DFT results

Q: What does N12 give for BaB₂PbO₆ (R-3)?
A: The orientationally averaged effective hole mass (harmonic average) is 3.110 m_e.

Q: What does DFT (PBEsol) give for Ag3Mn3VS8 (R-3m)?
A: The mean density of states in a window of roughly ±0.4 eV centred on EF is 0.555 states/eV per atom, the spin polarisation of the electronic states near the Fermi level is 17.59 %, the Voigt–Reuss–Hill shear modulus is 13.98 GPa, the Hill-averaged Young's modulus is 38.95 GPa, the second-order elastic constant C11 is 94.99 GPa and the second-order elastic constant C12 is 19.20 GPa.

Q: What does r2SCAN0 give for MgCu₂SiSe₄ (I-42m)?
A: The volume is 21.8 Å3/atom.
Experimentally, MgCu2SiSe4 (Pmn21) has a volume of 21.98 Å³/atom (293 K, diffraction).

Task: estimate the hybrid DFT (HSE06) result for Ti3Cu2Al (P4/mmm).
Answer: calculated band gap 0.00 eV

Task: estimate the HSE12s result for Zr₄WC₄ (I4/m).
Answer: mean density of states in a window of roughly ±0.2 eV centred on EF 0.345 states/eV per atom, Voigt–Reuss–Hill shear modulus 156.6 GPa, Hill-averaged Young's modulus 380.7 GPa, second-order elastic constant C11 473.2 GPa, second-order elastic constant C12 111.1 GPa and second-order elastic constant C13 103.0 GPa

Task: estimate the DFT (r2SCAN) result for Zr₈Co₃Cu (C222) ((010) in-plane biaxial strain of +1%).
Answer: volume 18.5 Å3/atom

Q: What does hybrid DFT (HSE06) give for Zr₂WAl₂ (P4/mbm) (constrained to the Zr₂WSi₂ lattice)?
A: The mean density of states in a window of roughly ±0.2 eV centred on EF is 0.493 states/eV per atom.

Q: What does DFT (r2SCAN) give for MgCu2O3 (Pmmn)?
A: The volume is 9.9 Å3/atom.
As measured, it has a volume of 9.94 Å³/atom (diffraction).

Q: What does MACE-MPA-0 (machine-learned potential) give for Zn₃S₂Se (R3m)?
A: The volume is 21.4 Å3/atom.

Task: estimate the hybrid DFT (HSE06) result for InAl₂P₂As (P3m1).
Answer: volume 22.9 Å3/atom

Task: estimate the DFT (PBEsol) result for NpAl₃ (Pm-3m).
Answer: volume 18.6 Å3/atom

Q: What does r2SCAN-L give for Mo₄Ir₂PtAg (Pmm2) ((001) in-plane biaxial strain of +2.25%)?
A: The mean density of states in a window of roughly ±0.2 eV centred on EF is 0.612 states/eV per atom.

Q: What does MACE-MPA-0 (machine-learned potential) give for WPd6Ga (P4/mmm) (+1% biaxial strain in the (100) plane)?
A: The volume is 15.3 Å3/atom.

Q: What does DFT (LDA) give for SnSTe (I2₁2₁2₁) (remark: doubtful: it relaxed to a cell whose proportions differ from the given one's by over 8%)?
A: The ΔEf is -0.19 eV per atom.

Task: estimate the DFT (r2SCAN) result for Ta3Ni4 (I4/mmm).
Answer: ΔEf -0.27 eV per atom

Q: What does DFT (r2SCAN) give for Al₂Se₃ (Pna2₁) (pressure: 1.5 GPa)?
A: The electron effective mass is 0.42 m_e.